{"compound": "cubic IrO₂", "space_group": "No. 205", "system": "palladium dopant on an iridium site (Pd_Ir), substituted fraction x = 1/16", "method": "DFT-HSE06", "substitution energy E_sub [eV]": 1.3}
{"compound": "orthorhombic Pb₃CdSSe₃", "space_group": "No. 44", "system": "2D sheet, 1-layer-thick film", "method": "r2SCAN+rVV10", "E_form [eV/atom]": -0.5}
{"compound": "Sc3Cu4Si4", "space_group": "C2/m", "system": "Pb substituting for Si (3-fold site), 1 in 12", "method": "OFR2", "remark": "doubtful: it includes the strain energy of another functional's geometry", "substitution energy E_sub [eV]": 1.6}
{"compound": "CaTiF6", "space_group": "R-3", "system": "Ta substituting for Ti, 1 in 4", "method": "DFT-PBEsol", "a-axis length [angstrom]": 5.790, "unit-cell parameter c [angstrom]": 14.32, "average distance from the dopant site to its 6 nearest neighbors [angstrom]": 1.930, "relative change in mean atomic volume [%]": 0.692}
{"compound": "rhombohedral NaCd₄P₃", "space_group": "No. 166", "system": "(11-20) facet, d_slab = 4.3 Å", "method": "TM", "electron affinity χ [eV]": 2.8}
{"compound": "monoclinic InGaSSe", "space_group": "No. 8", "system": "2D sheet, 1-layer-thick film", "method": "r2SCAN+D4", "remark": "doubtful", "electron affinity χ [eV]": 3.5}
{"compound": "monoclinic PdAuAg₄", "space_group": "No. 12", "system": "(100) facet, d_slab = 17.0 Å", "method": "EAM (force field)", "specific surface energy [J/m^2]": 1.1}
{"compound": "tetragonal MnPtNi₂N", "space_group": "No. 123", "system": "iron dopant on a manganese site (Fe_Mn), substituted fraction x = 1/8", "method": "DFT-PBEsol", "remark": "doubtful: it relaxed to a cell whose proportions differ from the given one's by over 8%", "density of electronic states g(E) within roughly 0.4 eV on either side of the Fermi level [states/eV per atom]": 1.018, "degree of spin polarisation around E_F [%]": -5.79, "total spin magnetic moment of the cell [μB]": 0.375, "highest spin magnetic moment among all atomic sites [μB]": 2.677}
{"compound": "TeSe₂", "system": "neutral selenium vacancy defect (Vac_Se) in a sheet, calculated in a cell of 36 atoms", "method": "DFT-r2SCAN", "remark": "doubtful: the cells may differ in a second way, such as a distortion that only some of them made, so their differences needn't come from the stated change", "valence band maximum below the vacuum level [eV]": 5.5}
{"compound": "rhombohedral MoAl₅", "space_group": "No. 167", "system": "tungsten dopant on a molybdenum site (W_Mo), substituted fraction x = 1/8", "method": "DFT-r2SCAN", "a-axis length [angstrom]": 4.904, "unit-cell parameter c [angstrom]": 26.20, "average distance from the dopant site to its 12 nearest neighbors [angstrom]": 2.772, "relative change in mean atomic volume [%]": -0.028}
{"compound": "trigonal TaSn₃Se₈", "space_group": "No. 164", "system": "neutral antisite selenium on the tin sublattice (Se_Sn) (site 2 of 2), vs. pure elements, 36 atoms/cell", "method": "r2SCAN+D3(BJ)", "formation energy [eV]": 1.9}
{"compound": "rhombohedral InTeS₂", "space_group": "No. 166", "system": "(11-20) facet, d_slab = 5.7 Å", "method": "DFT-HSE06", "remark": "doubtful: the k-mesh, or the interpolation on it, may be too coarse", "density of electronic states g(E) within roughly 0.2 eV on either side of the Fermi level [states/eV per atom]": 0.271}
{"compound": "orthorhombic BaZnCl₄", "space_group": "No. 60", "system": "(001) facet, d_slab = 3.4 Å", "method": "DFT-HSE06", "calculated E_g (direct) [eV]": 5.854}
{"compound": "monoclinic ScCu₄Ga₃O₈", "space_group": "No. 10", "system": "aluminum dopant on a gallium site (Al_Ga) (site 3 of 3), substituted fraction x = 1/6", "method": "DFT-r2SCAN", "a-axis length [angstrom]": 5.219, "cell parameter along the b axis [angstrom]": 3.016, "unit-cell parameter c [angstrom]": 11.41, "average distance from the dopant site to its 6 nearest neighbors [angstrom]": 1.948, "relative change in mean atomic volume [%]": -1.103}
{"compound": "famatinite Cu3SbS4", "space_group": "I-42m", "system": "V substituting for Sb, 1 in 4", "method": "DFT-r2SCAN", "remark": "doubtful: the average over energy may be far from the value at the Fermi level itself, and can even change the other way", "density of electronic states g(E) within roughly 0.4 eV on either side of the Fermi level [states/eV per atom]": 0.283}
{"compound": "Ru₅Rh", "system": "(100) slab, t_film ≈ 12 Å, surface ∥ parent {10-11}_hex, Co replacing the outermost Ru", "method": "DFT-r2SCAN", "calculated band gap E_g [eV]": 0.0}
{"compound": "tetragonal La₂GeMoO₈", "space_group": "No. 82", "system": "neutral lanthanum vacancy defect (Vac_La) (site 2 of 2), calculated in a cell of 24 atoms", "method": "DFT-PBEsol", "calculated widest DOS gap near the Fermi level E_F [eV]": 2.783, "calculated energy gap between occupied and unoccupied states [eV]": 0.000}
{"compound": "MgSnN₂", "system": "(100) slab, t_film ≈ 9 Å, surface ∥ parent {10-10}_hex, Si replacing the outermost Sn", "method": "DFT-HSE06", "calculated E_g (direct) [eV]": 2.095}
{"compound": "HPbOI", "space_group": "C2/m", "system": "neutral I vacancy, 32-atom cell, from the pure elements", "method": "mBEEF", "remark": "doubtful: it includes the strain energy of another functional's geometry", "formation energy [eV]": 2.6}
{"compound": "trigonal NaIrS₂", "space_group": "No. 164", "system": "(10-10) facet, d_slab = 9.4 Å", "method": "DFT-PBEsol", "E_vac − E_F [eV]": 4.5}
{"compound": "orthorhombic MoPt₆Ni₅", "space_group": "No. 65", "system": "gallium dopant on a platinum site (Ga_Pt) (next to 2 Mo, 6 Ni and 4 Pt), substituted fraction x = 1/18", "method": "DFT-PBEsol", "density of electronic states g(E) within roughly 0.4 eV on either side of the Fermi level [states/eV per atom]": 1.178, "degree of spin polarisation around E_F [%]": -15.01, "highest spin magnetic moment among all atomic sites [μB]": 0.411}
{"compound": "ZnTe", "space_group": "R-3m", "method": "r2SCAN+D3(BJ)", "mean atomic volume [Å^3/atom]": 28, "experiment": "ZnTe (F-43m): volume 28.22 Å³/atom (diffraction)"}
{"compound": "Cr2TiTa2C5", "space_group": "R3m", "system": "Nb substituting for Ti, 1 in 4", "method": "DFT-r2SCAN", "remark": "not the ground state", "density of electronic states g(E) within roughly 0.4 eV on either side of the Fermi level [states/eV per atom]": 0.307, "degree of spin polarisation around E_F [%]": 27.09, "highest spin magnetic moment among all atomic sites [μB]": 2.281}
{"compound": "hexagonal GdFe₅", "space_group": "No. 191", "system": "neutral iron vacancy defect (Vac_Fe) (8-fold site), calculated in a cell of 36 atoms", "method": "DFT-PBEsol", "density of electronic states g(E) within roughly 0.4 eV on either side of the Fermi level [states/eV per atom]": 1.071, "degree of spin polarisation around E_F [%]": -5.39, "total spin magnetic moment of the cell [μB]": 9.279, "highest spin magnetic moment among all atomic sites [μB]": 7.138}